Computed values

crystal	symmetry	system	expt.	theory	remark	result
Ga2TeSe	R3m	sheet, 3-layer slab	GaTe0.5Se0.5 (alloy, monoclinic, C2/m): band gap 1.8 eV (nanostructure, photoluminescence)	HSE06@PBE	-	calculated bandgap 1.15 eV
Al4HfZrC5	R3m	P_C (site 4 of 5), 1 in every 15 substituted	-	rev-vdW-DF2	-	density of states within about 0.4 eV of the Fermi energy 0.122 states/eV per atom
Hf2V2TiN5	Immm	-	-	PBEsol	-	average nearest-neighbour interatomic distance 2.107 Å; cell parameter a 3.055 Å; b 4.328 Å; c 15.11 Å; mean V–neighbor distance (6 nearest neighbors) 2.140 Å
SiO2	Pna2_1	-	SiO2 (phase not stated): band gap 8.8 eV	HSE06	-	calculated bandgap 7.53 eV
CrMnAlSb	P21	-	-	PET-OMat-S (machine-learned potential)	-	atomic volume 15.7 Å³ per atom
In2TeSe	R3m	sheet, 2-layer slab	-	HSE06@PBE	doubtful	ionisation energy 5.36 eV
HfTa2Mo2C5	C2/m	-	-	r2SCAN+D3(BJ)	doubtful	density of states within about 0.2 eV of the Fermi energy 0.262 states/eV per atom
BeGeAs2(11-20) surface	R3m	5.7-Å-thick slab	-	rev-vdW-DF2	doubtful: it includes the strain energy of another functional's geometry	E_surf 0.92 J/m²
CdHgTe2	-	(11-20) film, about 7 Å thick ({110} on the underlying cubic axes), with S for the outermost Te	-	HSE06@PBE	-	calculated direct gap E_g,dir 1.113 eV
In4PSb3	Cm	-	-	MACE-MPA-0 (machine-learned potential)	-	atomic volume 33.5 Å³ per atom
Nb2OC	Imm2	neutral V_O, 36-atom supercell, referenced to the pure elements	-	r2SCAN	-	defect formation enthalpy ΔH_f 5.82 eV
MoSi5C6	Cm	-	-	GFN1-xTB (tight binding)	-	density of states within about 0.4 eV of the Fermi energy 0.259 states/eV per atom
cubic Rb2Se(111) surface	-	18.4-Å-thick slab	-	HSE06@PBE	-	CBM depth below vacuum 1.11 eV
TiGeSi(001) surface	C2/c	4.4-Å-thick slab	-	PBE	-	E_surf 1.53 J/m²
Ba3TiMoO8	R3m	-	-	PBEsol	-	cell parameter a 5.900 Å; c 21.33 Å
rutile VO2	P42/mnm	(100) surface, 11.5 Å film	VO2 (P21/c): work function 4.81 eV	PBE	-	work function 5.82 eV
2H-PbI2	-	sheet, number of layers: 1	-	PBE+D3(BJ)	-	CBM depth below vacuum 3.75 eV
TaNbN2	Cm	Sb_Nb (site 1 of 2), 1 in every 6 substituted	-	PBE	-	cell parameter a 7.796 Å; b 2.965 Å; c 7.812 Å; ⟨d⟩ from the doped site to its 6 NNs 2.427 Å; relative change in mean atomic volume 2.243 %
GaS	P63mc	-	GaS (phase not stated): smallest direct gap 3.05 eV (single crystal, 77 K)	HSE06@PBE	-	calculated direct gap E_g,dir 2.509 eV
BiSb3S3Te3	Cm	neutral S_i, 30-atom supercell, referenced to the pure elements	-	PBE+D3(BJ)	-	defect formation enthalpy ΔH_f 0.79 eV
r-BN	-	sheet, 4-layer slab	-	LDA	doubtful	ionisation energy 6.13 eV
As2Se3	C2/m	-	volume 23.13 Å³/atom (diffraction)	MACE-MPA-0+D3(BJ) (machine-learned potential)	-	atomic volume 24.3 Å³ per atom
TiNbN2(001) surface	I4_1/amd	10.7-Å-thick slab	-	LDA	doubtful: it includes the strain energy of another functional's geometry	E_surf 1.68 J/m²
InGaS3	R3c	-	-	MACE-MPA-0 (machine-learned potential)	-	atomic volume 20.8 Å³ per atom